optB88-vdW predicts that WSSe (P3m1) (-0.75% biaxial strain in the (0001) plane) has a computed band gap of 0.96 eV. As measured, WSSe (R3m) has an optical gap of 1.77 eV (film, 1 layer, 295 K, micro-photoluminescence peak).
PBEsol predicts that Cd7 S1 Te6 (I-4m2) has a hole mass (harmonic mean over directions) of 0.147 m_e.
HSEsol+SOC predicts that NbPdSi (Pnma) has a density of states within about 0.4 eV of the Fermi level of 0.428 states/eV per atom.
r²SCAN gives Ba5 C6 Y1 (C2/m) (uniaxially strained by +1.5% along [010], zero transverse strain) a computed band gap of 0.00 eV.
r²SCAN gives CaSnO3 (R-3) an elastic constant C33 of 183.4 GPa, an elastic constant C44 of 61.23 GPa, a Poisson's ratio (Hill average) of 0.305, a longitudinal speed of sound in a polycrystal of 6.572 km/s, a transverse speed of sound in a polycrystal of 3.479 km/s and an elastic Debye temperature of 486.6 K. As measured, CaSnO3 (orthorhombic, Pnma) has a longitudinal speed of sound of 6.97 km/s (polycrystal). As measured, CaSnO3 (perovskite structure, Pnma) has a transverse speed of sound of 3.87 km/s (polycrystal).
r2SCAN+D3(BJ) gives C3H5ClN2O (P21/c) an electron effective mass of 2.04 m_e.
r²SCAN gives Mn7 Sn1 (Fm-3m) a computed band gap of 0.00 eV.
r²SCAN gives Cd7 Se3 Te4 (R3m) a volume of 32.5 Å³/atom.
r²SCAN predicts that Al1 Cu2 Ga1 O4 (P-3m1) (biaxially strained by +1.6% in the (0001) plane, cell otherwise fixed) has a mean distance to the nearest neighbour of 1.894 Å, a shortest distance from Ga to its first shell of neighbours of 1.990 Å and a longest distance from Ga to its first shell of neighbours of 1.990 Å.
HSE03 gives In1 Nb3 Ru4 (R-3m) a volume of 15.7 Å³/atom.
optB88-vdW gives Ti2TaC (P63/mmc) a density of states within about 0.2 eV of the Fermi level of 0.954 states/eV per atom.
r2SCAN+D3(BJ) predicts that Br2 C1 Se4 (Pna21) (-1.5% [010] uniaxial strain) (remark: doubtful: it relaxed to a cell whose proportions differ from the given one's by over 8%) has a hole mass (harmonic mean over directions) of 3.296 m_e, an energy relative to the unstrained cell of 0.285 meV/atom and a uniaxial stress, positive in tension of -0.233 GPa.
PBEsol predicts that B1 Fe3 (Pnma) (ε_biax = -1% in the (010) plane) has a volume of 9.1 Å³/atom.
r2SCAN+D3(BJ) gives C7H7ClO4 (P-1) (at 2 gigapascals) (remark: doubtful: two programs disagree under rVV10) an electron effective mass of 5.82 m_e.
r2SCAN+rVV10 gives Mo1 Re1 Se6 Ti1 (Cm) (ε_biax = -2.4% in the (010) plane) a lattice constant a of 15.77 Å, a lattice constant b of 3.369 Å, a lattice constant c of 7.319 Å, a density of 7.397 g/cm³, a mean distance to the nearest neighbour of 2.509 Å and a shortest distance from Re to its first shell of neighbours of 2.506 Å.
HSE06 gives Cu2ZnGeSTe3 (Cm) (+2.4% biaxial strain in the (001) plane) (remark: doubtful) a computed band gap of 0.45 eV.
PBEsol gives Al1 Au3 Si4 Sr2 (P-4m2) a density of states within about 0.2 eV of the Fermi level of 0.284 states/eV per atom.
r²SCAN gives Hf1 N1 V2 (Cmc21) a formation energy of -0.82 eV/atom.
AM05 predicts that rutile RuO2 (ε_biax = +1% in the (110) plane) has a volume of 10.4 Å³/atom. Experiment gives unstrained RuO2 (P42/mnm) a volume of 10.45 Å³/atom (diffraction).
PBEsol predicts that In3TiSn2O6 (C2/m) has a density of states within about 0.4 eV of the Fermi level of 0.198 states/eV per atom.
PBEsol predicts that Fe2 Ni3 V1 (P4/mmm) (ε_biax = +1.6% in the (001) plane) has a magnetic moment of 1.06 μB/atom.
PBEsol gives YPtNi3Pd (Imma) a formation energy of -0.46 eV/atom.
HSE06 predicts that Fe2 La1 O12 Sr3 Ta2 (P1) (spin polarisation off) has a density of states within about 0.4 eV of the Fermi level of 0.249 states/eV per atom.
SevenNet-0 (machine-learned potential) predicts that YGaCl6 (Fm-3m) has a bulk modulus of 36 GPa.